Calculated properties

With PBE, we obtain for HfNbC2 [P4/mmm] (remark: without LO-TO splitting) an ω_max(Γ) of 612 cm-1. With PET-OMat-S+D3(BJ) (machine-learned potential), we obtain for Se5S [P1] (-1% uniaxial strain along [001]) a V/N of 24.8 Å^3/atom. Calculations on a sheet of In6Se5S (-1% biaxial strain in its plane) with MS2 yield an ionization potential of 6.20 eV. With r2SCAN, we obtain for tetragonal Na2Hf2O5 [P4/mmm] (remark: doubtful: it includes the strain energy of another functional's geometry) a ΔHf of -3.06 eV/atom. Experimentally, ZnGeN2 (Pna21) has a band gap of 3.2 eV (powder, diffuse reflectance at room temperature). With PBE0@PBE, we obtain for beta-NaFeO2-type ZnGeN2 a theoretical bandgap of 3.62 eV. With PBE, we obtain for orthorhombic NbTi3O8 [C222] (remark: doubtful) a density of states N(E) averaged over approximately EF ± 0.4 eV of 0.335 states/eV per atom. With MACE-MPA-0 (machine-learned potential), we obtain for rhombohedral KScO2 [R-3m] (-1.6% isotropic strain within the (0001) plane) a V/N of 13.8 Å^3/atom. With r2SCAN, we obtain for tetragonal SnGeSe4 [I-4] a lattice parameter along the a axis of 6.044 Å, a unit-cell edge length c of 9.958 Å, a volumetric mass density of 4.631 g/cm^3 and an average nearest-neighbor distance ⟨dNN⟩ of 2.397 Å. With PBE0@PBE, we obtain for Cd2SnO4 [Pbam] a theoretical direct band gap of 2.490 eV. With SevenNet-l3i5 (machine-learned potential), we obtain for BeAg4O6 [R-3m] a ΔHf of -0.28 eV/atom. With PBE, we obtain for rhombohedral Li2GeWO6 [R-3] (+1.2% isotropic strain within the (10-10) plane) a unit-cell edge length c of 13.39 Å, a volumetric mass density of 6.096 g/cm^3, an average nearest-neighbor distance ⟨dNN⟩ of 1.934 Å, a shortest bond length from O to its first coordination sphere of 1.907 Å, a maximum distance from O to its first-shell neighbors of 2.004 Å and a strain along the (10-10) plane normal of -0.707 %. With PBE, we obtain for 2H-ScCuO2 (+1.6% biaxial (0001) strain at constant perpendicular cell length) a total (electronic + ionic) dielectric constant of 15.6. With LDA, we obtain for a sheet of Ga4N3Cl3 (+1% uniaxial strain along a shortest lattice vector) a lattice parameter along the a axis of 3.259 Å, a b-axis lattice constant of 16.02 Å, an average nearest-neighbor distance ⟨dNN⟩ of 1.944 Å, a thickness between the outermost atoms of 5.527 Å, a shortest bond length from Cl to its first coordination sphere of 2.107 Å and a maximum distance from Cl to its first-shell neighbors of 2.281 Å. Calculations on CuSnO3 [R32] (at 5 GPa) with PBEsol yield a lattice parameter along the a axis of 5.186 Å, a unit-cell edge length c of 14.09 Å, a volumetric mass density of 6.988 g/cm^3, an average nearest-neighbor distance ⟨dNN⟩ of 2.011 Å and an average distance from the Cu site to its 6 nearest neighbors of 2.090 Å. Calculations on cubic CsRbW4O12 [F-43m] with LDA yield a density of states N(E) averaged over approximately EF ± 0.4 eV of 0.503 states/eV per atom. Calculations on tetragonal La2Mn3AuSi4 [P-4m2] with PBE yield a density of states N(E) averaged over approximately EF ± 0.2 eV of 0.692 states/eV per atom, a spin polarization ratio near the Fermi energy of -19.60 % and a highest spin moment of any atom of 2.792 μB. Experiment gives Si (Fd-3m) a volume of 20.02 Å³/atom (298 K, diffraction). Calculations on 2H-Si with r2SCAN yield a V/N of 20.2 Å^3/atom. With PBEsol, we obtain for GeBiSbS4 [I-4m2] a V/N of 23.3 Å^3/atom. Calculations on hexagonal WSnS4 [P-6m2] with r2SCAN (remark: doubtful: the gap is so narrow that the bands may be crossed or inverted) yield a theoretical bandgap of 0.12 eV. Calculations on orthorhombic Sn2PbSi [Pmm2] with PBE yield a maximum distance from Si to its first-shell neighbors of 2.753 Å. Calculations on CuInO2 [P4mm] with PBE+D3(BJ) yield a density of states N(E) averaged over approximately EF ± 0.2 eV of 0.295 states/eV per atom and an avg. Fermi velocity vF of 5.752 10⁵ m/s. With PBEsol, we obtain for trigonal CsKBr2 [P-3m1] (+0.75% isotropic strain within the (0001) plane) (remark: without LO-TO splitting) an ω_max(Γ) of 122 cm-1. Calculations on RhCo11 [Pmm2] (at 20 GPa) with PBEsol yield a net spin moment of 1.41 μB per atom. With r2SCAN, we obtain for trigonal Ag5HgVO6 [P-31c] a net spin moment of 0.00 μB per atom.